Computed values

r²SCAN predicts that Al1 Mg1 Zn1 in Imma has a ρ(300 K) of 9.1 micro-ohm cm.
SevenNet-0 (machine-learned potential) gives Ba2 F2 O1 Se2 V2 in I4/mmm (under uniaxial strain of +1.5% in the [100] direction, other dimensions fixed) (remark: not the ground state) a wavenumber of the lowest-lying optical phonon at the Brillouin zone centre (negative if imaginary) of -177.6 cm-1.
r²SCAN predicts that Pd3Cu5 in Cmmm (+1.6% uniaxial strain along [001]) has a unit-cell edge length a of 6.833 angstrom, a b lattice parameter of 7.728 angstrom, a c of 3.901 angstrom, a ρ of 10.27 g/cm3, a mean nearest-neighbour distance of 2.557 angstrom and a minimum first-shell distance around Pd of 2.535 angstrom.
SevenNet-l3i5 (machine-learned potential) predicts that ZrPbO4 in Cmmm has a V/N of 14.0 Å^3/atom.
B3PW91 gives Ca1 F4 Hg1 in P4/mmm (remark: doubtful: it includes the strain energy of another functional's geometry) an energy relative to the composition-weighted average of CaF2 and HgF2 in their Fm-3m forms of -0.320 meV per atom.
PBEsol+DMFT gives Mo3In in P4/mmm a largest persistent d-electron local moment in the paramagnet of 0.130 Bohr magnetons, a maximum instantaneous local moment of a d shell of 1.785 Bohr magnetons and a quasiparticle mass enhancement of 1.145.
PBEsol+D3(BJ) predicts that Al1 As1 S1 Zn1 in R3m (-3.6% isotropic strain within the (0001) plane) has an E_strained − E_unstrained of 28.69 meV per atom and an average in-plane stress (tensile positive) of -6.343 GPa.
GFN1-xTB (tight binding) predicts that As3 In5 P2 in Cm (under 3 GPa pressure) (remark: without LO-TO splitting) has a top zone-centre optical mode of 363 cm-1.
GGA-PBEsol predicts that Br1 F6 Rb1 in R-3m has a wavenumber of the lowest-lying optical phonon at the Brillouin zone centre (negative if imaginary) of -33.62 cm-1.
rVV10 gives SnW2Se6 in C2/m an average W-site bond length (6 nearest neighbors) of 2.624 angstrom.
PET-MAD-S 1.6 (machine-learned potential) predicts that Al1 In3 P2 Sb2 in Pmm2 has a wavenumber of the lowest-lying optical phonon at the Brillouin zone centre (negative if imaginary) of 37.10 cm-1.
HSE06+D3(BJ) gives InGeSbS in P3m1 a formation energy from the elements of -0.26 eV per atom.
PET-OMat-S (machine-learned potential) predicts that Al1 Au4 Ca2 Ga1 Mg2 in C222 has a bulk modulus B0 of 63 GPa.
r²SCAN gives A15 Mo3Al a V/N of 15.2 Å^3/atom.
HSE predicts that Ag2 In1 Mg3 in P4/mmm (remark: doubtful: it relaxed to a cell whose proportions differ from the given one's by over 8%) has a bulk modulus B0 of 55 GPa.
r²SCAN predicts that Ge8 Pb3 Sn1 in Pmm2 (under 1.5 GPa pressure) has a V/N of 27.4 Å^3/atom.
MVS predicts that F6 Ga2 Mo1 Na1 in Fm-3m has a maximum local spin moment of 2.583 Bohr magnetons.
Experimentally, Au3 Cs1 S2 (P-3m1) has a volume of 28.11 Å³/atom (diffraction). r²SCAN predicts that Au3 Cs1 S2 in P-3m1 has a V/N of 30.0 Å^3/atom.
PET-MAD-S 1.6 (machine-learned potential) gives Ag1 Cu2 Pt1 in Ama2 a formation energy from the elements of -0.01 eV per atom.
GGA-PBEsol gives Cs5RbCl2Br4 in C2/m a transverse wave speed cT in a polycrystalline solid of 1.302 km s⁻¹ and a ΘD (elastic) of 122.9 K.
GGA-PBEsol predicts that Au1 Ni1 Sr1 Zn1 in R3m has an electronic density of states near the Fermi level (within about 0.2 eV) of 0.578 states/eV per atom, a Fermi-surface average of vF of 4.745 10⁵ m/s, a GH of 19.26 GPa, a Hill-averaged Young's modulus of 52.50 GPa, a c11 of 140.5 GPa and a c12 of 93.30 GPa.
WC predicts that Al4 Pd1 Ru3 in Pmmm (remark: doubtful: it includes the strain energy of another functional's geometry) has a formation energy from the elements of -0.76 eV per atom.
r²SCAN gives Ag2 Ba1 Sn3 in P6/mmm a unit-cell edge length a of 6.416 angstrom, a c of 4.551 angstrom, a ρ of 7.258 g/cm3 and a mean nearest-neighbour distance of 3.062 angstrom.
r2SCAN+rVV10 gives Bi3 Ni4 P1 Te4 in P3m1 an electronic density of states near the Fermi level (within about 0.4 eV) of 0.425 states/eV per atom, a frequency of the highest optical mode at Γ in the computed cell of 294.3 cm-1 and an energy relative to the composition-weighted average of NiPTe and NiBiTe in their P3m1 forms of 4.086 meV per atom.